rhombohedral germanium monotelluride, biaxial ε∥ = +2%, (0001) plane by PBEsol => isotropic aggregate VP 3.375 km s⁻¹, shear sound speed (polycrystalline) 1.922 km s⁻¹, Debye temperature ΘD from the average sound velocity 212.5 K; vs observed: unstrained GeTe (R3m): longitudinal speed of sound 3.3 km/s (polycrystal, resonant ultrasound spectroscopy), transverse speed of sound 1.8 km/s (polycrystal, resonant ultrasound spectroscopy), Debye temperature 166 K (calorimetric, from liquid-helium-range heat capacity)
B2 cobalt aluminide in Pm-3m, cubic, external pressure of 12 GPa by PET-OMAD-S (machine-learned potential) => isotropic aggregate VP 7.888 km s⁻¹, shear sound speed (polycrystalline) 4.537 km s⁻¹, Debye temperature ΘD from the average sound velocity 683.0 K; vs observed: CoAl (Pm-3m) at ambient pressure: Debye temperature 630 K (calorimetric, adiabatic low-temperature calorimetry)
Mg3PbS4 in Pm-3m by PBEsol => isotropic aggregate VP 5.476 km s⁻¹, shear sound speed (polycrystalline) 3.186 km s⁻¹, Debye temperature ΘD from the average sound velocity 387.5 K
ScNi2In in Fm-3m by PET-OMAD-S (machine-learned potential) => isotropic aggregate VP 5.011 km s⁻¹, shear sound speed (polycrystalline) 2.550 km s⁻¹, Debye temperature ΘD from the average sound velocity 346.6 K
zinc blende gallium(III) phosphide in F-43m, cubic by PET-OMAD-S (machine-learned potential) => isotropic aggregate VP 5.771 km s⁻¹, shear sound speed (polycrystalline) 3.291 km s⁻¹, Debye temperature ΘD from the average sound velocity 400.5 K; vs observed: longitudinal speed of sound 6.32 km/s (298 K), transverse speed of sound 3.75 km/s, Debye temperature 446 K (sphalerite)
zinc blende ZnSe by PET-OMAD-S (machine-learned potential) => isotropic aggregate VP 4.311 km s⁻¹, shear sound speed (polycrystalline) 2.282 km s⁻¹, Debye temperature ΘD from the average sound velocity 269.5 K; vs observed: longitudinal speed of sound 4.58 km/s, transverse speed of sound 2.46 km/s, Debye temperature 273 K (cubic, 300 K)
antifluorite lithium sulphide, external pressure of 5 GPa by PET-OMAD-S (machine-learned potential) => isotropic aggregate VP 7.823 km s⁻¹, shear sound speed (polycrystalline) 4.646 km s⁻¹, Debye temperature ΘD from the average sound velocity 641.7 K
face-centered cubic palladium by PBEsol => isotropic aggregate VP 4.741 km s⁻¹, shear sound speed (polycrystalline) 2.053 km s⁻¹, Debye temperature ΘD from the average sound velocity 283.0 K; vs observed: longitudinal speed of sound 4540 m/s (fcc, 293 K), transverse speed of sound 1900 m/s (fcc), Debye temperature 267 K
K2NaAlF6 in Fm-3m by CHGNet 0.3.0 (machine-learned potential) => isotropic aggregate VP 5.075 km s⁻¹, shear sound speed (polycrystalline) 2.865 km s⁻¹, Debye temperature ΘD from the average sound velocity 393.2 K
ordered K0.75Na0.25I in Pm-3m, cubic by PBEsol => isotropic aggregate VP 2.594 km s⁻¹, shear sound speed (polycrystalline) 1.416 km s⁻¹, Debye temperature ΘD from the average sound velocity 136.9 K
B2AsSb in R3m, rhombohedral, [0001] axis strained uniaxially by +3% by PBEsol => isotropic aggregate VP 6.500 km s⁻¹, shear sound speed (polycrystalline) 4.170 km s⁻¹, Debye temperature ΘD from the average sound velocity 539.8 K
ordered CaTe0.75Se0.25 in Pm-3m, cubic by PBEsol => isotropic aggregate VP 4.271 km s⁻¹, shear sound speed (polycrystalline) 2.507 km s⁻¹, Debye temperature ΘD from the average sound velocity 266.9 K
antiperovskite SnSc3C by PET-OMAD-S (machine-learned potential) => isotropic aggregate VP 6.600 km s⁻¹, shear sound speed (polycrystalline) 4.111 km s⁻¹, Debye temperature ΘD from the average sound velocity 514.9 K
zinc blende mercuric selenide in F-43m, cubic, external pressure of 4 GPa by PBEsol => isotropic aggregate VP 3.167 km s⁻¹, shear sound speed (polycrystalline) 1.145 km s⁻¹, Debye temperature ΘD from the average sound velocity 128.8 K; vs observed: HgSe (zincblende, F-43m) at ambient pressure: Debye temperature 151 K (from elastic constants, low-temperature limit)
TiSiC2 in P-4m2, tetragonal, biaxial ε∥ = -2.4%, (110) plane by PBEsol => isotropic aggregate VP 8.729 km s⁻¹, shear sound speed (polycrystalline) 3.944 km s⁻¹, Debye temperature ΘD from the average sound velocity 587.9 K
ordered KBr0.5Cl0.5 in P4/mmm, tetragonal by PBEsol => isotropic aggregate VP 3.433 km s⁻¹, shear sound speed (polycrystalline) 1.916 km s⁻¹, Debye temperature ΘD from the average sound velocity 198.0 K
antifluorite disodium oxide, external pressure of 2.5 GPa by PET-OMAD-S (machine-learned potential) => isotropic aggregate VP 6.364 km s⁻¹, shear sound speed (polycrystalline) 3.581 km s⁻¹, Debye temperature ΘD from the average sound velocity 498.1 K
Sc3BSn in Pm-3m by PBEsol => isotropic aggregate VP 6.433 km s⁻¹, shear sound speed (polycrystalline) 4.029 km s⁻¹, Debye temperature ΘD from the average sound velocity 490.6 K
AlBN2 in P3m1, trigonal, biaxial ε∥ = -2.4%, (10-10) plane by PBEsol => isotropic aggregate VP 11.39 km s⁻¹, shear sound speed (polycrystalline) 6.206 km s⁻¹, Debye temperature ΘD from the average sound velocity 1031 K
MgAgAs-type NiLuSb by PET-OMAD-S (machine-learned potential) => isotropic aggregate VP 4.260 km s⁻¹, shear sound speed (polycrystalline) 2.344 km s⁻¹, Debye temperature ΘD from the average sound velocity 287.1 K; vs observed: longitudinal speed of sound 4.5 km/s (polycrystal, 295 K, ultrasonic pulse measurement), transverse speed of sound 2.585 km/s (polycrystal, 295 K, ultrasonic pulse measurement)
HfSiC2 in P3m1, -2.4% uniaxial strain along [1-100] by PBEsol => isotropic aggregate VP 5.852 km s⁻¹, shear sound speed (polycrystalline) 2.786 km s⁻¹, Debye temperature ΘD from the average sound velocity 397.6 K
CsCl-type PdCa by PET-OMAD-S (machine-learned potential) => isotropic aggregate VP 3.808 km s⁻¹, shear sound speed (polycrystalline) 1.790 km s⁻¹, Debye temperature ΘD from the average sound velocity 218.0 K
AlBP2 in P-4m2, tetragonal, [100] axis strained uniaxially by -2% by PBEsol => isotropic aggregate VP 9.097 km s⁻¹, shear sound speed (polycrystalline) 5.298 km s⁻¹, Debye temperature ΘD from the average sound velocity 702.3 K
Cu2LiSi in Fm-3m, cubic by PET-OMAD-S (machine-learned potential) => isotropic aggregate VP 5.457 km s⁻¹, shear sound speed (polycrystalline) 2.915 km s⁻¹, Debye temperature ΘD from the average sound velocity 430.0 K